- rhombohedral Sb [R-3m, No. 166], (0001)-plane biaxial strain: +1.2%: PET-OMat-S (machine-learned potential) volume per atom 32.3 Å3/atom; vs experimental value: unstrained Sb (R-3m): volume 29.99 Å³/atom (78 K, diffraction)
- CdNiS2 [Fd-3m]: PET-OMat-S (machine-learned potential) volume per atom 16.9 Å3/atom
- shandite Ni3Sn2S2: PBEsol volume per atom 15.8 Å3/atom; vs experimental value: volume 16.25 Å³/atom (diffraction)
- WS3 [Pm-3m, No. 221]: r2SCAN volume per atom 25.4 Å3/atom
- ordered GaSe0.75S0.25 [P3m1, No. 156]: optB88-vdW volume per atom 25.3 Å3/atom
- MnCoPdNi [Pmmm, No. 47], (100)-plane biaxial strain: -3%: PET-OMat-S (machine-learned potential) volume per atom 12.2 Å3/atom
- RbSr3AsSe2 [P4/mmm, No. 123], (001)-plane biaxial strain: -3%: PET-OMat-S (machine-learned potential) volume per atom 35.7 Å3/atom
- LaBiAl2O6 [P42/mcm, No. 132]: PBEsol volume per atom 10.8 Å3/atom
- MnPt2Ni9 [Cmmm, No. 65]: PBE volume per atom 12.0 Å3/atom
- ZB GaAs, (001)-plane biaxial strain: +2%: rev-vdW-DF2 volume per atom 23.9 Å3/atom; vs experimental value: unstrained GaAs (F-43m): volume 22.59 Å³/atom (diffraction)
- Zr3NbN4 [P-6m2, No. 187]: PBE volume per atom 11.7 Å3/atom
- ZrTiSiN [R3m, No. 160]: LDA volume per atom 13.5 Å3/atom